Calculated properties

Calculations on Zr3Ti2VPd2 [C2] with PET-OMat-S (machine-learned potential) yield an atomic volume of 18 Å³/atom.

Experiment gives unstrained MnO (Fm-3m) a volume of 10.96 Å³/atom (diffraction). Calculations on manganese(II) oxide [R-3m] (-1.2% isotropic strain within the (0001) plane) with MACE-MPA-0 (machine-learned potential) yield an atomic volume of 12 Å³/atom.

With r2SCAN+D3(BJ), we obtain for C10H6Br2AgI4N2 [P-1] an atomic volume of 18 Å³/atom.

With MACE-MPA-0 (machine-learned potential), we obtain for Zn3SeTe2 [C222] (+1.5% biaxial strain in the (001) plane) an atomic volume of 25 Å³/atom.

With DFT-PBEsol, we obtain for Zn5CrNi2O8 [P4/mmm] an atomic volume of 10 Å³/atom.

Calculations on ordered SnS0.25Se0.75 [C2/m] with DFT (LDA) yield an atomic volume of 26 Å³/atom.

With PET-OMat-S (machine-learned potential), we obtain for V6NiBi2 [P-62m] an atomic volume of 17 Å³/atom.

Calculations on GaAl2B2P5 [R3m] with r2SCAN+D3(BJ) yield an atomic volume of 17 Å³/atom.

Calculations on PdCo3SiGe3 [Cm] (-0.8% isotropic strain within the (100) plane) with DFT-HSE06 yield an atomic volume of 13 Å³/atom.

With DFT-HSE06, we obtain for InY2Pd3 [P4/mmm] an atomic volume of 20 Å³/atom.

With SevenNet-0 (machine-learned potential), we obtain for Cu2Cr3SbS8 [R-3m] an atomic volume of 18 Å³/atom.

Calculations on MnNi2Ga [P4/mmm] with DFT-PBEsol (remark: not the ground state) yield an atomic volume of 12 Å³/atom.

With EAM (force field), we obtain for Ta4Mo3 [C2/m] (+1% isotropic strain within the (001) plane) an atomic volume of 17 Å³/atom.

With DFT-PBEsol, we obtain for PdNiIn2Bi [P3m1] (+1.5% isotropic strain within the (10-10) plane) an atomic volume of 20 Å³/atom.

With SevenNet-0 (machine-learned potential), we obtain for La4In5Te13 [Pbam] an atomic volume of 34 Å³/atom.

Calculations on Pb2ScBiO6 [R-3] with DFT-PBEsol yield an atomic volume of 14 Å³/atom.